DFT results

| compound | symmetry | system | method | V/N [Å³ per atom] | experiment |
|---|---|---|---|---|---|
| Mg3Cd2HgTe6 | P3m1, #156 | - | PET-MAD-S 1.6 (machine-learned potential) | 34.6 | - |
| BaCaIrAgN | Imma, #74 | -0.5% biaxial strain in the (001) plane | PET-OMat-S (machine-learned potential) | 23.0 | - |
| KNaO | P4/nmm, #129 | - | HSE06 hybrid DFT | 16.5 | - |
| ordered In0.2Ga0.8P0.4Sb0.6 | I-4m2, #119 | - | GGA-PBEsol | 26.1 | - |
| TaO | P4/nmm, #129 | - | GGA-PBEsol | 11.3 | TaO (Fm-3m): volume = 10.81 Å³/atom (diffraction) |
| V4Pd | Fmmm | - | r2SCAN meta-GGA | 13.6 | - |
| NaMgBN2 | I-4m2 | - | r2SCAN meta-GGA | 14.7 | - |
| Rb3KCu4O4 | Imm2 | - | HSE12s | 23.6 | - |
| ordered Sc4ZrZn0.5Hg0.5 | I4/mmm, #139 | - | GGA-PBEsol | 22.0 | - |
| BaCdAu2Ag | F222, #22 | - | OFR2 | 24.1 | - |
| La2YCuO6 | P2/m, #10 | - | r2SCAN meta-GGA | 14.1 | - |
| MgRuIrAl | F-43m | - | HSE06 hybrid DFT | 13.8 | - |
| Pb3SnO6 | R-3 | at 6 GPa | WC | 13.7 | - |
| Sr2Zn3 | Immm, #71 | - | MACE-MPA-0 (machine-learned potential) | 27.0 | - |
| KLa2NbO6 | C2/m, #12 | - | HSE06 hybrid DFT | 15.7 | - |
| In5P3As2 | C2 | - | GFN1-xTB (tight binding) | 27.1 | - |
| ordered Mg0.4Hg0.2Zn0.4Se | I-4m2, #119 | at 1.5 GPa | DFT-LDA | 23.7 | - |
| NiAu2Si | I4/mmm, #139 | - | HSE06 hybrid DFT | 14.7 | - |
| Ga2Se2Te | I41md | - | HSE06 hybrid DFT | 29.5 | volume = 28.26 Å³/atom (diffraction) |
| ordered Hf0.5Zr0.25Ti0.25N | P4mm, #99 | - | HISS | 11.1 | - |
| Cd4Zn2Se5Te | P3m1, #156 | - | Stillinger-Weber (force field) | 26.8 | - |
| K2TeO4 | I4/mmm | - | HSE06 hybrid DFT | 14.9 | K2TeO4 (Pnma): volume = 18.52 Å³/atom (diffraction) |
| Rb2CdF4 | I4/mmm, #139 | - | MACE-MPA-0 (machine-learned potential) | 20.7 | - |
| TlInF2 | Imma, #74 | - | DFT-LDA | 18.1 | - |